Simulation summary

Dy3BiO3 (space group C2/m) was studied in r2SCAN+rVV10, where its density equals 9.53 g/cm³ and its energy above competing phases equals 21 meV/atom.
Within r2SCAN meta-GGA, D019 WIr3 (space group P63/mmc) is found to have a volume of 14.4 Å³/atom. Measurements on it find a volume of 14.35 Å³/atom (diffraction).
Within HSE06 hybrid DFT, ZnBeSi2N4 (space group I-4) is found to have a lattice thermal conductivity along a at 300 K by the Boltzmann equation in HSE06 of 49.51 W/(m K), a lattice thermal conductivity along b at 300 K by the Boltzmann equation in HSE06 of 49.51 W/(m K), a lattice thermal conductivity along c at 300 K by the Boltzmann equation in HSE06 of 62.18 W/(m K), a free path beyond which half of the heat is carried at 300 K by the Boltzmann equation in HSE06 of 222.9 nm, a mean lattice thermal conductivity with one isotope of each element at 300 K by the Boltzmann equation in HSE06 of 59.25 W/(m K) and a share of the heat-carrying phonons' scattering that is by four-phonon collisions at 300 K by the Boltzmann equation in HSE06 of 2.0 %.
Ba<sub>2</sub>N (space group R-3m) was studied in r2SCAN with the coupling to phonons, where its Sommerfeld coefficient γ in r2SCAN equals 7.28 mJ/(mol K²).
Within Boltzmann equation in r2SCAN+U, Cu<sub>5</sub>Cr<sub>2</sub>O<sub>10</sub> (space group P-1) is found to have a share of the lattice thermal conductivity that is tunnelling between modes at 300 K by the Boltzmann equation in r2SCAN+U of 14.00 % and a mean width of the phonons, as a share of their frequency, at 300 K by the Boltzmann equation in r2SCAN+U of 3.90 %.
BaCu<sub>2</sub>GeS<sub>4</sub> (space group P3<sub>1</sub>21) (temperature: 600, bands: hse06, doping: 19) was studied in Boltzmann transport at a constant relaxation time (r2SCAN's bands fitted to HSE06's, with spin-orbit coupling), where its Seebeck coefficient with 10¹⁹ holes per cm³ at 600 K from the bands alone equals 417 μV/K, its conductivity mass with 10¹⁹ holes per cm³ at 600 K equals 1.49 mₑ, its complexity factor with 10¹⁹ holes per cm³ at 600 K equals 0.8, its peak power factor with holes at 600 K for 10 fs equals 10.1 μW/(cm K²), its peak power factor with holes at 600 K for 10 fs along the best axis equals 12.5 μW/(cm K²) and its ratio of the best axis's peak power factor with holes at 600 K to the worst axis's at that doping equals 1.7.
NdMgNi<sub>4</sub> (space group F-43m) was studied in r2SCAN meta-GGA (remark: 4f moments left out), where its largest atomic moment equals 0.22 μB, its magnetisation equals 0.09 T, its size of the spin polarisation at Fermi level equals 49 % and its lead of parallel spins over the best other order equals 6 meV per magnetic atom.
Within r2SCAN+U, LaNiB3O7 (space group Cmme) is found to have an energy of formation of -2.79 eV/atom.
Within r2SCAN meta-GGA, MgSn2O5 (space group Cmcm) is found to have an electronic permittivity by r2SCAN of 3.49.
Mg<sub>5</sub>FeRh<sub>6</sub> (space group P4/mmm) was studied in r2SCAN meta-GGA, where its shear modulus equals 73 GPa and its Young's modulus equals 186 GPa.
Within DFT (PBEsol), β-Ge<sub>3</sub>N<sub>4</sub> (space group P6<sub>3</sub>/m) is found to have a shear modulus of 80 GPa and a Young's modulus of 209 GPa. In the lab, Ge3N4 (Fd-3m) shows a shear modulus of 188 GPa (laser ultrasonics).
Within r2SCAN meta-GGA, Ge3Se4 (space group C2/m) is found to have a volume of 23.0 Å³/atom.